DFT results

monoclinic AgCNS [No. 8]
functional: HSE03
computed E_gap: 3.16 eV
experimental value: AgCNS (C2/c): band gap 3.4 eV (powder, nanostructure, diffuse reflectance)

rhombohedral LaIrCuZn [No. 160], in the unit cell of SrIrCuZn
functional: r2SCAN
remark: without LO-TO splitting
highest-frequency Γ mode without LO–TO splitting: 222 cm^-1

monoclinic BaSr₂Tl₃S₃Cl₃ [No. 8], +2% biaxial strain parallel to (001)
functional: r2SCAN+SOC
computed smallest direct gap: 2.790 eV

rhombohedral Au₂SrSnCl₆ [No. 148]
functional: r2SCAN+D3(BJ)
⟨ε_∞⟩: 3.902
zero-frequency electronic refractive index (directional average): 1.976

cubic Pd₇Te [No. 225]
functional: GFN1-xTB (tight binding)
atomic volume: 15.7 A^3/atom

tetragonal Ca₂SrHf₂O₇ [No. 139]
functional: HLE16
conduction-band effective mass: 0.63 m₀

Sr2ZrTiO6 [C2/m], +0.8% biaxial strain in the (001) plane
functional: rigid-ion Morse (force field)
strain energy: 1.578 meV atom⁻¹
mean in-plane normal stress in the tension-positive convention: 2.414 GPa

monoclinic Mg₃GeC₂N₆ [No. 12]
functional: PBEsol
bulk modulus K: 83 GPa

tetragonal MgZr₂Rh₃ [No. 123]
functional: PBEsol
remark: without LO-TO splitting
highest-frequency Γ mode without LO–TO splitting: 324 cm^-1

L10 FePt [P4/mmm]
functional: HSE06
electronic DOS in a window of about ±0.2 eV centered on the Fermi energy: 0.414 states/eV per atom
degree of spin polarisation around E_F: -48.10 %
max. atomic spin moment m_s: 3.494 Bohr magnetons
experimental value: ordered moment 2.8 μB (for Fe, by neutron diffraction, on a bulk sample)

tetragonal Mn₄Al₃In [No. 139]
functional: PBEsol+DMFT
largest lasting magnetic moment of any d shell in the paramagnetic regime: 2.853 Bohr magnetons
largest equal-time local magnetic moment of any d shell: 3.169 Bohr magnetons

TiNb2Ru5Al2 [P4/mmm]
functional: PBEsol
atomic volume: 14.3 A^3/atom

trigonal AlBP₂ [No. 156], uniaxial [11̄00] strain of +1%
functional: PBEsol
lowest optical phonon frequency at Γ (imaginary shown as negative): 119.1 cm^-1
mean κ_lat (T = 300 K): 51.92 W/(m·K)
lattice thermal conductivity perpendicular to the c axis at 300 K: 54.25 W/(m·K)
lattice thermal conductivity parallel to c (300 K): 47.28 W/(m·K)
Tr(κ_L)/3 at 300 K with zero isotopic mass variance: 52.63 W/(m·K)

tetragonal Al₂Se₅ [No. 87]
functional: PBEsol
lowest optical phonon frequency at Γ (imaginary shown as negative): 99.00 cm^-1
⟨ε_∞⟩: 10.24
mean coefficient of linear thermal expansion at T = 300 K: 10.90 ppm/K
linear thermal expansion coefficient perpendicular to the c axis at 300 K: 11.45 ppm/K
linear thermal expansion coefficient parallel to the c axis at 300 K: 9.826 ppm/K
thermodynamic Grüneisen parameter γ_th at 300 K: 0.509

tetragonal CuAl₃As₂Te₂ [No. 115]
functional: r2SCAN
atomic volume: 25.0 A^3/atom

hexagonal FeB [No. 187], +0.75% biaxial strain parallel to (112̄0)
functional: WC
electronic DOS in a window of about ±0.2 eV centered on the Fermi energy: 0.446 states/eV per atom
Fermi velocity averaged over the Fermi surface: 3.592 10⁵ m/s

tetragonal HfPd₆In [No. 123]
functional: AM05
E_f: -0.72 eV atom⁻¹

rhombohedral Mo₂GaC [No. 166], in the unit cell of Cr₂GaC
functional: PET-OMat-S (machine-learned potential)
lowest optical phonon frequency at Γ (imaginary shown as negative): 169.7 cm^-1

monoclinic Rb₂BiSbO₄ [No. 5]
functional: RS-DDH+SOC
computed E_gap: 3.81 eV

HfNb3S6Te2 [P3m1]
functional: rVV10
electronic DOS in a window of about ±0.4 eV centered on the Fermi energy: 0.654 states/eV per atom

orthorhombic WVC₂ [No. 25]
functional: HSE06
polycrystalline shear wave velocity: 4.313 km/s
Debye temperature derived from elastic moduli: 669.7 K

MnAg2 [P4/nmm]
functional: r2SCAN
remark: not the ground state
E_f: 0.06 eV atom⁻¹

tetragonal K₂AlF₅ [No. 123]
functional: MS0
atomic volume: 16.3 A^3/atom
experimental value: volume 16.45 Å³/atom (diffraction)

orthorhombic B₅P₂As₂Sb [No. 44]
functional: PET-OMAD-S (machine-learned potential)
E_f: -0.07 eV atom⁻¹